rigid-ion Morse (force field) predicts that the (001) surface of ordered Zr$_{0.5}$Ti$_{0.5}$O$_2$ [P2/c] (7.6 Å thick film) has a surface energy σ of 1.4 J/m².
r2SCAN+D3(BJ) gives the (0001) surface of corundum-type Ga$_2$O$_3$ (9.0 Å thick film) a valence band maximum below the vacuum level of 7.1 eV.
DFT (PBEsol) gives the (11-20) surface of Pb$_3$CdS$_4$ [R-3m] (6.1 Å thick film) an electron affinity of 4.4 eV.
DFT (PBE) predicts that a freestanding sheet of BiSb$_3$S$_6$ (remark: doubtful) has an electron affinity of 4.4 eV.
HSE06@PBE predicts that the (100) surface of ordered In$_{0.5}$Ga$_{0.5}$P [Pmn2$_1$] (4.0 Å thick film) has an electron affinity of 3.4 eV.
DFT (PBEsol) predicts that ordered Ta$_{0.5}$Nb$_{0.5}$N [P-6] has a density of states within about 0.4 eV of the Fermi energy of 0.123 states/eV per atom.
PBE+D3(BJ) predicts that Janus SnSSe [P3m1] has a volume of 24 A^3/atom.
DFT (PBE) gives neutral interstitial H (H$_\text{i}$) in Pt [Fm-3m] (27 atoms per supercell, pure elements as reference) (remark: doubtful: it includes the strain energy of another functional's geometry) a formation energy E$_f$ of 0.9 eV.
PBEsol+D3(BJ) predicts that Sb$_3$AsO$_6$ [P2$_1$] (remark: doubtful: it includes the strain energy of another functional's geometry) has a mixing enthalpy with respect to P21/c As$_2$O$_3$ and P21/c Sb$_2$O$_3$ of -8.643 meV/atom.
HSE06@PBE predicts that a freestanding sheet of BiSbTe$_3$ [C2/m] (thickness of 2 layers) has an electron affinity of 4.2 eV.
DFT (PBE) gives the (100) surface of ε-Au$_3$In (7.1 Å thick film) an electron work function of 4.6 eV.
DFT (PBEsol) gives a neutral La vacancy defect (Vac$_\text{La}$) (site 2 of 3) in La$_4$Se$_3$O$_4$ [Amm2] (33 atoms per supercell, pure elements as reference) (remark: doubtful) a formation energy E$_f$ of 9.9 eV.
DFT (PBEsol) predicts that the (001) surface of MoO$_2$ [Fd-3m] (6.1 Å thick film) has a density of states within about 0.2 eV of the Fermi energy of 0.354 states/eV per atom.
PBE+D3(BJ) predicts that a freestanding sheet of NbWS$_2$Se$_2$ [Cm] (1-layer slab) has a mean nearest-neighbor separation of 2.463 Å, a thickness excluding van der Waals radii of 3.267 Å, a lattice constant a of 3.306 Å and a cell length b of 5.737 Å.
WC gives the (100) surface of TiSi2-type TiGe$_2$ (6.2 Å thick film) an electron work function of 4.1 eV.
PBE+D3(BJ) predicts that a freestanding sheet of MnBiInTe$_4$ [R3m] (1-layer slab) has a total magnetic moment per atom of 0.7 μ_B/atom.
r2SCAN meta-GGA predicts that TaNbO$_5$ [Pmc2$_1$] has a formation energy per atom of -2.9 eV/atom.
PET-OMAD-S (machine-learned potential) predicts that the (11-20) surface of CdZn$_2$Se$_3$ [P3m1] (6.1 Å thick film) has a surface energy σ of 0.4 J/m².
rev-vdW-DF2 predicts that RuGe [Pm-3m] (remark: doubtful: it includes the strain energy of another functional's geometry) has a formation energy per atom of -0.1 eV/atom.
PBEsol+D3(BJ) predicts that CdI2-type SnSe$_2$ (remark: doubtful: it includes the strain energy of another functional's geometry) has a formation energy per atom of -0.4 eV/atom. When it is measured, the formation enthalpy is -124.7 kJ/mol (298 K).
DFT (PBE) gives the (101) surface of InTe [I4/mcm] (10.8 Å film) (remark: doubtful: it includes the strain energy of another functional's geometry) a surface energy σ of 0.3 J/m².
DFT (PBEsol) predicts that SnSi$_5$GeC$_5$ [Pm] has a mean Ge–neighbor distance (4 nearest neighbors) of 2.246 Å and a mean C–neighbor distance (4 nearest neighbors) of 1.984 Å.
DFT (PBEsol) gives RhPt [R-3m] a lattice constant a of 2.729 Å, a lattice constant c of 13.28 Å, a density of 17.33 g/cm3, a mean nearest-neighbor separation of 2.717 Å and a minimum nearest-neighbour distance of 2.717 Å.
DFT (PBE) gives the (10-10) surface of NiAs-type NiBi (14.5 Å thick film) a mean nearest-neighbor separation of 2.650 Å, a slab thickness between the outermost nuclei of 13.03 Å and a minimum nearest-neighbour distance of 2.569 Å.
PBE+D2 gives NiSO [R3m] (remark: doubtful: it includes the strain energy of another functional's geometry) a formation energy per atom of -0.3 eV/atom.
HSE06 hybrid DFT predicts that zinc blende GaSb has a calculated largest energy gap near the Fermi level of 0.848 eV and a calculated HOMO-LUMO gap of 0.848 eV. Experiment gives it a band gap of 0.7 eV (zincblende, 300 K).
DFT (PBEsol) predicts that a neutral C vacancy defect (Vac$_\text{C}$) in W$_2$C [Pbcn] (24-atom simulation cell) has a mean outward NN displacement Δr around the defect of -0.054 Å and a largest atomic shift in the host crystal of 0.062 Å.
DFT (PBEsol) predicts that the (100) surface of MoReNi$_4$ [C2/m] (11.5 Å thick film) has an electron work function of 4.7 eV.
r2SCAN meta-GGA gives Sn substituting for Hf (site 2 of 2) in Hf2Zr2TiN5 [R3m] (1 in 8) a lattice constant a of 3.194 Å, a lattice constant c of 39.03 Å, an average nearest-neighbor distance at the 6-coordinate dopant site of 2.232 Å and a relative change in volume per atom of 0.872 %.
SevenNet-0 (machine-learned potential) predicts that YSc$_4$Al$_2$N$_7$ [Cm] has a K$_0$ of 193 GPa.
r2SCAN meta-GGA predicts that the (110) surface of zinc blende GaP [F-43m] (15.4 Å thick film) has an electron affinity of 4.2 eV. In experiments on it, the electron affinity is 3.74 eV ((110) face, photoemission ionisation energy less the band gap).
WC predicts that ordered Sn$_{0.125}$Si$_{0.875}$C [Cm] has a calculated largest energy gap near the Fermi level of 1.547 eV and a calculated HOMO-LUMO gap of 1.547 eV.